How well do first-principles methods describe U2N2Te (I4/mmm)?

Density. Calculations give 10.99 g/cm³ with GGA-PBE, 10.76 g/cm³ with r2SCAN meta-GGA, 11.57 g/cm³ with GGA-PBEsol and 10.96 g/cm³ with r2SCAN+rVV10. Measurements give 10.64 g/cm³ ((Na0.25Bi0.75)2O2Cl type, X-ray density).

Lattice constant a. Calculations give 3.829 Å with GGA-PBEsol. In the lab it is 3.963 Å and 3.967 Å (diffraction).

Volume. Calculations give 19.02 Å³/atom with PET-OMat-S (machine-learned potential), 17.51 Å³/atom with PBEsol+D3(BJ)-ATM, 18.65 Å³/atom with MACE-MPA-0 (machine-learned potential), 19.09 Å³/atom with GGA-PBE, 18.13 Å³/atom with GGA-PBEsol, 17.71 Å³/atom with DFT-LDA, 18.95 Å³/atom with SevenNet-l3i5 (machine-learned potential), 19.14 Å³/atom with r2SCAN+rVV10 and 19.49 Å³/atom with r2SCAN meta-GGA. Experiment gives 19.80 Å³/atom (diffraction) and 19.73 Å³/atom (diffraction).